Computed values

Task: estimate the DFT-HSE06 result for wurtzite indium(III) arsenide (under 0.5 GPa).
Answer: computed energy gap 0.24 eV
Measurements on InAs (wurtzite, P63mc) find a band gap of 0.48 eV (nanostructure, 10 K, polarized photocurrent spectroscopy).

Task: estimate the DFT-PBE result for chalcopyrite copper gallium selenide ((001) in-plane biaxial strain of +3%).
Answer: computed energy gap 0.00 eV
Experiment gives unstrained CuGaSe2 (chalcopyrite, I-42d) a band gap of 1.68 eV (300 K).

Task: estimate the PBE0@PBE result for AlGa5N6 (No. 38) (under 1 GPa).
Answer: computed energy gap 3.22 eV

Q: What does DFT-PBEsol give for Lu2Pt8GaSb (R3m) (at 20 GPa)?
A: The computed energy gap is 0.00 eV.

Q: What does GFN1-xTB (tight binding) give for ZrSi5N8 (Pm)?
A: The computed energy gap is 1.58 eV.

Q: What does DFT-HSE06 give for ScInGaN3 (No. 156)?
A: The computed energy gap is 2.69 eV.

Task: estimate the DFT-r2SCAN result for TeSe3 (No. 123) (+1.6% axial strain along [001] at fixed cross-section).
Answer: computed energy gap 0.00 eV

Q: What does DFT-r2SCAN give for a sheet of titanium(III) fluoride (under an in-plane biaxial strain of -2%)?
A: The computed energy gap is 0.58 eV.

Q: What does DFT-PBEsol give for GeSiN2O (No. 4)?
A: The computed energy gap is 3.58 eV.

Q: What does DFT-HSE06 give for Be3CdO4 (No. 121)?
A: The computed energy gap is 4.73 eV.

Task: estimate the DFT-PBEsol result for Hf2TiSnO8 (No. 71) (under uniaxial strain of +0.75% in the [010] direction).
Answer: computed energy gap 1.84 eV

Q: What does DFT-PBE give for Sn2O (No. 164)?
A: The computed energy gap is 0.00 eV.